Simulation summary

| Compound | Symmetry | System | Functional | Remark | Result | experiment |
|---|---|---|---|---|---|---|
| Ti2PtNiSi4 | Pm | +0.8% biaxial strain in the (001) plane | MACE-MPA-0 (machine-learned potential) | - | strain energy 0.512 meV/atom; half-trace of the in-plane stress tensor (compression negative) 0.701 GPa | - |
| AlNbO4 | P21/c | - | DFT-r2SCAN | - | volume per atom 9 Å³ per atom | - |
| tetragonal SrCaSn2O6 | P4/mmm | - | PW91 | doubtful: it includes the strain energy of another functional's geometry | formation energy per atom -2.1 eV atom⁻¹ | - |
| tetragonal Sc2InAlN4 | I-4m2 | +1.6% isotropic strain within the (100) plane | DFT-PBEsol | without LO-TO splitting | maximum zone-center phonon frequency (no LO-TO splitting) 580 1/cm | - |
| HfSSe | P3m1 | +6.75% shear strain between [1-100] and [0001] | GW (G₀W₀@PBE) | - | calculated smallest valence-to-conduction band gap at the same k-point 2.230 eV | - |
| P-AuBr | - | uniaxially strained by +1% along [100] | PBE+D3(BJ) | - | minimum optical phonon frequency ω_min at the Γ point (imaginary modes negative) 21.34 1/cm; relative permittivity ε_r (electronic contribution, averaged over directions) 6.282; zero-frequency electronic refractive index (directional average) 2.506 | - |
| orthorhombic BaCaAl8 | Cmmm | - | MACE-MPA-0 (machine-learned potential) | - | minimum optical phonon frequency ω_min at the Γ point (imaginary modes negative) 78.07 1/cm | - |
| CoS2 | Pa-3 | - | SevenNet-0 (machine-learned potential) | - | volume per atom 14 Å³ per atom | volume = 14.16 Å³/atom (295 K, diffraction) |
| rhombohedral CsNaCl2 | R-3m | -1.5% isotropic strain within the (0001) plane | DFT (LDA) | - | strain energy 1.136 meV/atom; half-trace of the in-plane stress tensor (compression negative) -0.432 GPa | - |
| tetragonal LiH2N | - | P = 6 GPa | GLLB-SC | - | hole effective mass m_h* harmonically averaged over directions 2.982 m0 | - |
| rhombohedral YSc2In2N5 | R-3m | - | DFT-PBEsol | - | hole effective mass m_h* harmonically averaged over directions 0.414 m0 | - |
| HfTiVN3 | P3m1 | - | LDA+SOC | - | electronic DOS in a window of about ±0.2 eV centered on the Fermi energy 0.467 states/eV per atom | - |